crystal & space group & case & method & cell volume per atom [Å^3/atom] & expt. \\
\hline
VCu & Cmmm & - & PET-OMAD-S (machine-learned potential) & 12 & - \\
HgZnSSe & R3m & - & r2SCAN & 24 & - \\
B19 TiPt & Pmma & -2% biaxial strain in the (001) plane & r2SCAN & 15 & unstrained TiPt (Pm-3m): volume 16.26 Å³/atom (diffraction) \\
MoTa$_{4}$ & R$\bar{3}$m & - & r2SCAN & 17 & - \\
Al$_{3}$Cu$_{2}$ & I4/mmm & - & PET-MAD-S 1.6 (machine-learned potential) & 14 & - \\
Cs5AuS2Se & P4/mmm & - & r2SCAN & 53 & - \\
TlNa$_{2}$KBr$_{2}$Cl$_{2}$ & P2/m & - & PBEsol+D3 & 28 & - \\
Si$_{5}$C$_{2}$Ge$_{3}$ & R3m & - & MACE-MPA-0 (machine-learned potential) & 17 & - \\
PbHfSe$_{3}$Te & P3m1 & +1.6% biaxial strain parallel to (0001) & r2SCAN+D3(BJ) & 29 & - \\
AlBP$_{2}$ & Pmn2$_{1}$ & - & revTPSS & 16 & - \\
Ti$_{4}$C$_{3}$ & Cmmm & - & r2SCAN+SOC & 12 & - \\
Cd5SSeTe3 & R3m & +1.6% uniaxial strain along [0001] & optB88-vdW & 33 & - \\
Al$_{2}$TaHf$_{3}$ & P$\bar{3}$m1 & - & PBEsol & 19 & - \\
SO$_{2}$ & Aea2 & at p = 2 GPa & PET-OMAD-S+D3(BJ) (machine-learned potential) & 15 & SO2 (Aea2) at ambient pressure: volume 18.45 Å³/atom (143 K, diffraction) \\
SnZn$_{2}$PtBa & I4mm & - & PBEsol & 23 & - \\
AuCu4 & I4/m & - & MS-B86bl & 13 & - \\